PtRb2Si2 (P-3m1) by AM05 => formation enthalpy 0.03 eV/atom
B11 ZrAg (P4/nmm) by r2SCAN meta-GGA => electronic DOS in a window of about ±0.2 eV centered on the Fermi energy 0.541 states/eV per atom, mean carrier speed at the Fermi energy 5.040 10⁵ m/s, directionally averaged bare plasma frequency 4.483 eV, basal-plane Drude plasma energy ħω_p 4.628 eV, c-axis unscreened plasma energy 4.179 eV, ρ0λ averaged over transport directions 13.43 10⁻¹⁶ Ω m²
Ru2TaTi (P4/mmm) by DFT-LDA => cell volume per atom 14.5 Å³/atom
FeNbSb (F-43m) by rSCAN => cell volume per atom 17.3 Å³/atom
AgNi2Sn (Fm-3m) by r2SCAN meta-GGA => electronic DOS in a window of about ±0.2 eV centered on the Fermi energy 0.537 states/eV per atom, mean carrier speed at the Fermi energy 6.501 10⁵ m/s
zinc-blende CdSe (F-43m), -0.8% biaxial strain in the (001) plane by DFT (PBEsol) => polycrystalline longitudinal sound velocity 3.606 km s⁻¹, polycrystalline transverse sound velocity 1.639 km s⁻¹, elastic-constant Debye temperature TD 180.9 K [measured: unstrained CdSe (P63mc): longitudinal speed of sound 3.63 km/s, Debye temperature 180 K; unstrained CdSe (hexagonal, class 6mm, P63mc): transverse speed of sound 1540 m/s (piezoelectrically stiffened shear mode v4D)]
wurtzite SiC, (11-20) biaxial strain, ε = -1.6% by MACE-MPA-0 (machine-learned potential) => cell volume per atom 10.4 Å³/atom [measured: unstrained SiC (P63mc): volume 10.34 Å³/atom (diffraction)]
Na4IBr3 (Pm-3m) by DFT-LDA => electron band mass 0.28 m0
B4 ZnO, under 4 GPa pressure by GLLB-SC => direction-averaged hole mass mh (harmonic mean) 0.751 m0 [measured: ZnO (wurtzite, P63mc) at ambient pressure: hole mass 0.59 m_e]
hexagonal TiB2, +2.4% [1-100] uniaxial strain by DFT (PBEsol) => electron-phonon resistivity at 300 K 6.9 μΩ-cm [measured: unstrained TiB2 (P6/mmm): resistivity 9 μΩ cm (298 K, probably sintered sample)]
BN (P-6m2), (0001) biaxial strain, ε = -3% by rev-vdW-DF2 => cell volume per atom 8.4 Å³/atom [measured: unstrained BN (F-43m): volume 5.91 Å³/atom (diffraction)]
Ga2Ca (R-3m) by DFT (PBEsol) => ρ 4.187 g/cc, mean nearest-neighbor separation 2.779 Å, lattice parameter along the a axis 3.730 Å, average of the 3 shortest interatomic distances from the Ga site 2.629 Å
YRbS2 (R-3m) by DFT (PBEsol) => cell volume per atom 26.4 Å³/atom [measured: volume 26.95 Å³/atom (302 K, diffraction)]
1T-SnSSe, (0001) biaxial strain, ε = +2% by DFT-LDA => calculated bandgap energy 0.40 eV [measured: SnSSe (alloy, P-3m1): band gap 1.59 eV (nanostructure, diffuse reflectance)]
Al2GaPSb2 (Cm) by DFT (PBE) => electron band mass 0.22 m0
fcc Hf by DFT (PBEsol) => cell volume per atom 21.6 Å³/atom [measured: Hf (P63/mmc): volume 22.38 Å³/atom (diffraction)]